| Crystal | Space group | Method | Remark | Result | experiment |
|---|---|---|---|---|---|
| Sr3Pr4O9 | P-3m1 | hybrid DFT (HSE06) | 4f levels left out | calculated direct gap E$_{g}$^dir 5.33 eV | - |
| GaMnN$_{2}$ | I$\bar{4}$2d, no. 122 | hybrid DFT (HSE06) | - | calculated direct gap E$_{g}$^dir 0.51 eV | - |
| GaGeH$_{3}$CO$_{3}$ | P$\bar{1}$, no. 2 | hybrid DFT (HSE06) | - | calculated direct gap E$_{g}$^dir 5.29 eV | - |
| V$_{2}$Ca$_{3}$O$_{8}$ | R$\bar{3}$c, no. 167 | hybrid DFT (HSE06) | - | calculated direct gap E$_{g}$^dir 5.01 eV | V2Ca3O8 (R3c): optical gap 3.55 eV (powder, UV-vis diffuse reflectance onset) |
| VGaO$_{4}$ | C2/m, no. 12 | DFT (r2SCAN) | - | calculated direct gap E$_{g}$^dir 2.60 eV | - |
| Zr$_{3}$Sc$_{4}$CsN$_{8}$ | P$\bar{6}$m2, no. 187 | r²SCAN+rVV10 | - | calculated direct gap E$_{g}$^dir 0.13 eV | - |
| KLiO | Cmce | hybrid DFT (HSE06) | - | calculated direct gap E$_{g}$^dir 4.27 eV | - |
| WMgN$_{2}$ | P$\bar{6}$m2, no. 187 | hybrid DFT (HSE06) | - | calculated direct gap E$_{g}$^dir 2.40 eV; calculated electronic band gap E$_{g}$ with SOC included 1.44 eV | - |
| βII-CoLi$_{2}$SiO$_{4}$ | - | r²SCAN+U | - | calculated direct gap E$_{g}$^dir 3.87 eV | - |
| VNa$_{3}$O$_{4}$ | Pmn2$_{1}$, no. 31 | DFT (r2SCAN) | - | calculated direct gap E$_{g}$^dir 4.55 eV | - |
| NiGeO3 | R-3 | hybrid DFT (HSE06) | - | calculated direct gap E$_{g}$^dir 4.95 eV; density 6.21 g/cc; ΔE vs. competing phases 25 meV/atom | - |
| Sr$_{3}$TeO$_{6}$ | Pa$\bar{3}$, no. 205 | DFT-PBEsol | - | calculated direct gap E$_{g}$^dir 3.21 eV | - |
| Hf$_{3}$Sc$_{4}$O$_{12}$ | R$\bar{3}$, no. 148 | hybrid DFT (HSE06) | - | calculated direct gap E$_{g}$^dir 6.02 eV; density 6.86 g/cc; ΔE vs. competing phases 16 meV/atom | - |
| KLa3GeTe3 | I4132 | hybrid DFT (HSE06) | - | calculated direct gap E$_{g}$^dir 0.59 eV; calculated electronic band gap E$_{g}$ with SOC included 0.45 eV | - |
| Ga2Th2O7 | Fd-3m | hybrid DFT (HSE06) | - | calculated direct gap E$_{g}$^dir 4.64 eV | - |
| CaB$_{2}$C$_{2}$ | I4/mcm, no. 140 | HSEsol | - | calculated direct gap E$_{g}$^dir 1.62 eV; density 2.75 g/cc; ΔE vs. competing phases -70 meV/atom | - |